With r2SCAN+rVV10, we obtain for cesium hexabromotungstate(IV) (I4/mmm) an average volume per atom of 33.6 Å³/atom. Measurements on Cs2WBr6 (Fm-3m) find a volume of 34.34 Å³/atom (diffraction). Calculations on TeSe$_2$ (P$\bar{3}$m1) with rev-vdW-DF2 yield an average volume per atom of 26.9 Å³/atom. With r2SCAN+U, we obtain for Mg$_2$VO$_3$ (magnesium vanadium oxide) (C2/m) a ρ$_{calc}$ of 4.27 g/cm3 and an E$_{hull}$ (compound itself excluded from the hull) of 3 meV per atom. With DFT-PBE, we obtain for Cs$_3$BiF$_6$ (cesium bismuth fluoride) (Fm$\bar{3}$m) a ρ$_{calc}$ of 4.45 g/cm3, an E$_{hull}$ (compound itself excluded from the hull) of -36 meV per atom and an energy of cohesion of 3.78 eV/atom.